{"formula": "MgPd4Au4", "sg": "I4/mmm, tetragonal", "xc": "PET-OMat-S (machine-learned potential)", "polycrystalline shear modulus in the Voigt-Reuss-Hill approximation [GPa]": 41.89, "Young's modulus E in the Hill approximation [GPa]": 114.1, "elastic stiffness coefficient c11 [GPa]": 210.1, "elastic stiffness coefficient c12 [GPa]": 87.71, "elastic stiffness coefficient c13 [GPa]": 118.2, "elastic stiffness coefficient c33 [GPa]": 167.4}
{"formula": "In3TiCu2O6", "sg": "C2/m, monoclinic", "xc": "WC", "near-Fermi-level density of states (DOS, window half-width ≈ 0.4 eV) [states/eV per atom]": 0.278}
{"formula": "Fe2Co4Pd", "sg": "R3m, rhombohedral", "xc": "PBEsol", "spin polarisation of the electronic states near the Fermi level [%]": -58.55, "maximum spin magnetic moment on a single atom [Bohr magnetons]": 2.466}
{"formula": "SnGeSi", "sg": "P-3m1, trigonal", "xc": "HSE06", "formation energy from the elements [eV per atom]": 0.17}
{"formula": "NiPtCuAl3", "sg": "Pmm2, orthorhombic", "xc": "HSEsol", "near-Fermi-level density of states (DOS, window half-width ≈ 0.2 eV) [states/eV per atom]": 0.278}
{"formula": "Ba4AgP", "sg": "P2/m, monoclinic", "xc": "SG4", "near-Fermi-level density of states (DOS, window half-width ≈ 0.2 eV) [states/eV per atom]": 0.996}
{"formula": "1T-niobium(IV) sulfide", "sg": "P-3m1, trigonal", "experimental value": "NbS2 (P-3m1): a = 3.42, c = 5.938 Å (film, 293 K, synchrotron powder XRD); NbS2 (phase not stated): density 4.4 g/cm³", "xc": "r²SCAN+D3(BJ)", "a-axis lattice constant [Å]": 3.370, "cell parameter along the c axis [Å]": 5.883, "mass per unit volume [g/cm³]": 4.508, "nearest-neighbor distance averaged over all atoms [Å]": 2.473, "minimum distance from S to its nearest neighbors [Å]": 2.473, "maximum first-shell bond length around sulfur [Å]": 2.473}
{"formula": "ThMn2Si2", "sg": "I4/mmm, tetragonal", "case": "ferromagnetic alignment", "experimental value": "ThMn2Si2 (tetragonal, I4/mmm): ordered moment 1.75 μB (for Mn)", "xc": "PBEsol", "near-Fermi-level density of states (DOS, window half-width ≈ 0.4 eV) [states/eV per atom]": 0.715, "spin polarisation of the electronic states near the Fermi level [%]": -23.40, "maximum spin magnetic moment on a single atom [Bohr magnetons]": 1.651}